P on the S site (2-fold site) in antimony trisulfide in #62 (dopant: P, 8.33%) was studied in LDA, where its calculated maximum gap around the Fermi energy equals 0.693 eV and its calculated E$_{gap}$ (HOMO-LUMO) equals 0.000 eV. In experiments on undoped Sb2S3 (orthorhombic stibnite, Pnma), the band gap is 1.7 eV (single crystal, optical absorption).
Within PBE, a neutral C vacancy (site 4 of 8) in ZrSnC$_2$ in #156 (48-site supercell) (remark: doubtful: the moment doesn't fit the electron count, so bands are partly filled on this k-mesh) is found to have a total spin moment m$_s$ of the cell of 0.886 Bohr magnetons and a max. atomic spin moment m$_s$ of 0.050 Bohr magnetons.
The (111) surface of Li2O in Fm-3m (7.9 Å film) was studied in PBE (remark: doubtful: it includes the strain energy of another functional's geometry), where its surface energy γ equals 0.51 J m-2.
Within HSE06, the (100) surface plane of Pb$_2$SnSe$_3$ in #71 (thickness t = 8.5 Å) is found to have an electron affinity of 3.37 eV.